Task: estimate the r2SCAN+rVV10 result for CdAs2O6 (space group P63/mcm).
Answer: volumetric mass density 6.01 g/cm³, decomposition energy (negative if stable) 6 meV atom⁻¹ and cohesive energy E_c 4.19 eV atom⁻¹

Q: What does r2SCAN+rVV10 give for Rb3Sr2NbO6 (space group C2/m)?
A: The shear modulus is 43 GPa and the tensile modulus is 108 GPa.

Task: estimate the r2SCAN+rVV10 result for copper(I) tetracyanoborate (CuBC4N4) (space group P-43m).
Answer: magnetic moment per atom 0.00 μB per atom

Task: estimate the r²SCAN result for the (0001) surface of Mg8Hg4Ti8O11 (space group R-3m).
Answer: r²SCAN adsorption energy E_ads of molecularly adsorbed H2 -0.08 eV

Q: What does r²SCAN give for Au1 Ir3 Sn4 (space group Pmn2_1)?
A: The V/N is 20.1 A^3/atom.

Q: What does r2SCAN+U give for Fe1 O6 Ta1 Ti1 (space group Ima2)?
A: The magnetic moment per atom is 0.00 μB per atom.

Task: estimate the PET-MAD corrected by r2SCAN, by classical dynamics result for Cu29Se16 (space group P-1).
Answer: log₁₀ of the 600 K Cu self-diffusivity D* (defect-free lattice, may be an upper limit) -5.40 log₁₀ of cm²/s

Task: estimate the r²SCAN result for B4 Hf3 Hg2 (space group P-3m1).
Answer: weighted surface energy of the Wulff shape 1.60 J/m², percentage of total facet area from the dominant form in the equilibrium morphology 43 %, Wulff shape flatness 1.96, elongation of the equilibrium crystal habit 1, sphericity Ψ of the equilibrium particle shape 0.86 and energy of formation for a particle 5 nanometres in size -0.543 eV atom⁻¹

Task: estimate the HSE result for In2 Se2 Te1 (space group R3m).
Answer: calculated minimum direct energy gap 0.33 eV and calculated band gap in the presence of spin-orbit coupling 0.00 eV

Task: estimate the r²SCAN result for indium phosphate (InPO4) (space group Pnma).
Answer: bulk modulus 104 GPa
Experimentally, InPO4 (Cmcm) has a bulk modulus of 97 GPa (powder, synchrotron XRD in a diamond anvil cell).

Q: What does r2SCAN+rVV10 give for Cd1 Lu2 Se4 (space group Imma)?
A: The calculated bandgap is 1.41 eV.

Q: What does r2SCAN+rVV10 give for Bi1 Na1 Te2 (space group Fd-3m)?
A: The enthalpy of formation is -0.64 eV atom⁻¹.